Crystal; Symmetry; Case; Functional; Remark; Result; experimental value
diamond cubic Si; Fd-3m; -; WC; -; K0 93 GPa; bulk modulus 97.6 GPa
Ge2SiN4; I-42d, no. 122; neutral nitrogen-site vacancy (VN), 28-atom simulation cell; r2SCAN; -; "total magnetization of the cell 1 Bohr magnetons; max. atomic spin moment ms 0.254 Bohr magnetons"; -
TaAgK2S4(010); Fddd, no. 70; 13.5 Å thick; PBE; -; VBM depth below vacuum 5.03 eV; -
MoSi2C3; Imm2; (010) surface, 14.5 Å film; PBE; -; "⟨dNN⟩ 1.871 angstrom; separation of the film's two opposite outermost atomic planes 12.96 angstrom; shortest nearest-neighbor distance 1.772 angstrom"; -
Cd2BaSb2; -; (10-11) slab, ca. 7 Å thick, in the ordered crystal's own setting, outermost Ba sites occupied by Eu; PBEsol; -; max. atomic spin moment ms 6.641 Bohr magnetons; -
In2GeSiO7; Cm, no. 8; neutral copper interstitial defect (Cu_i), relative to the pure elements, supercell of 33 atoms; PBE; -; E_f 2.81 eV; -
Cd2AsI(11-20); R3m, no. 160; 4.5 Å thick; PBE; -; calculated band gap Eg 2.24 eV; -
TiSnBa2O6; Fm-3m, no. 225; hafnium dopant on a tin site (HfSn), on 1 of 4 sublattice sites; LDA; doubtful: it includes the strain energy of another functional's geometry; ΔE_sub -6.34 eV; -
CdZn3S4; P3m1; In substituting for Cd, 1 in 4; PBE; doubtful: the moment doesn't fit the electron count, so bands are partly filled on this k-mesh; "total magnetization of the cell 0.559 Bohr magnetons; max. atomic spin moment ms 0.088 Bohr magnetons"; -
NiMo; -; (001) slab, ~11 Å slab cut parallel to the {001} planes of the tetragonal parent structure; r2SCAN; -; average DOS within approximately ±0.2 eV of the Fermi level 1.465 states/eV per atom; -
ZnAl2O4 spinel; Fd-3m; neutral Zn vacancy, 28-atom cell; PBE; -; "total magnetization of the cell 2 Bohr magnetons; max. atomic spin moment ms 0.253 Bohr magnetons"; -
MgCaC4(010); Cm, no. 8; 7.4 Å thick; PBEsol+D3; doubtful: it includes the strain energy of another functional's geometry; γ_surf 0.63 J m-2; -
orthorhombic BaI2; Pnma; Se substituting for I (3-fold site), 12.5% Se; PW91; -; "total magnetization of the cell 1 Bohr magnetons; max. atomic spin moment ms 0.543 Bohr magnetons"; -
ZrW2NbSi4; Pm, no. 6; -; PET-OMat-S (machine-learned potential); -; "Voigt–Reuss–Hill shear modulus 91.49 GPa; modulus of elasticity (Hill average) 235.8 GPa; highest Γ-point phonon frequency of the simulation cell 444.2 cm-1; Poisson's ratio (Hill) 0.288; polycrystalline longitudinal sound velocity 5.870 km/s; transverse elastic wave velocity in the polycrystal 3.200 km/s"; -
gadolinium antimonide (GdSb); Fm-3m, no. 225; -; PBEsol; -; lattice parameter along the a axis 6.172 angstrom; a = 6.219 Å (rocksalt)
SnSiO4; C222_1, no. 20; -; LDA; -; mean atomic volume 14.3 Å³/atom; -
NiCoMo2(110); Pmmm, no. 47; 8.6 Å thick; PBE; -; average DOS within approximately ±0.2 eV of the Fermi level 1.026 states/eV per atom; -
niobium phosphide (NbP); I4_1md, no. 109; (110) surface plane, 4.7 Å thick; PBEsol; -; WF 4.70 eV; -
ScSbSTe2; R3m, no. 160; ultrathin sheet, 3-layer slab; PBEsol; -; calculated band gap Eg 0.00 eV; -
tungsten diphosphide (WP2); C2/m, no. 12; (100) surface plane, 3.7 Å thick; rev-vdW-DF2; doubtful: it includes the strain energy of another functional's geometry; γ_surf 1.78 J m-2; -
YScAl4N6; Cm; Ge substituting for N (site 2 of 4), 1 in 18; PBE; doubtful: it includes the strain energy of another functional's geometry; ΔE_sub 6.49 eV; -
Nb3CrS6; P6_322, no. 182; -; r2SCAN; -; "average DOS within approximately ±0.4 eV of the Fermi level 0.155 states/eV per atom; spin polarization near EF 77.06 %; max. atomic spin moment ms 2.663 Bohr magnetons"; -
MoWS4; P-6m2, no. 187; chlorine dopant on a sulfur site (ClS) (next to 3 Mo), doped with 2.78% chlorine; r2SCAN+D3(BJ); -; "lattice parameter along the a axis 3.173 angstrom; unit-cell parameter c 12.34 angstrom; average distance from the dopant site to its 3 nearest neighbors 2.500 angstrom; relative variation of the volume per atom 0.126 %"; -
SnSi5(11-20); P3m1, no. 156; H-terminated 4.0 Å slab; r2SCAN; -; EA 2.92 eV; -
fluorite-type cobalt disilicide(111); -; 12.2 Å thick; PBE; doubtful: it includes the strain energy of another functional's geometry; γ_surf 1.58 J m-2; -
SrAs(10-10); P-62m, no. 189; 7.1 Å thick; PET-OMat-S (machine-learned potential); -; γ_surf 0.71 J m-2; -
IrTe2; Pa-3; (001) surface, 6.5 Å film; vdW-DF-cx; doubtful: it includes the strain energy of another functional's geometry; γ_surf 0.90 J m-2; -
cadmium selenide (CdSe); P4/nmm, no. 129; -; MACE-MPA-0+D3(BJ) (machine-learned potential); -; K0 19 GPa; CdSe (P63mc): bulk modulus 55 GPa
Al5PAs3Sb; Cm; (010) surface, 8.1 Å film; HSE06@PBE; -; calculated band gap Eg 1.82 eV; -
Ag2Li3F5; Immm, no. 71; -; PBE; -; electron band mass 0.58 mₑ; -
Ge4Si3C(11-20); P3m1, no. 156; 9.4 Å thick; LDA; -; VBM depth below vacuum 4.79 eV; -
zinc-blende AlP; F-43m; (110) surface, 5.8 Å film; PBE+D3(BJ); -; calculated band gap Eg 0.43 eV; bulk AlP (F-43m): band gap 2.5 eV (300 K)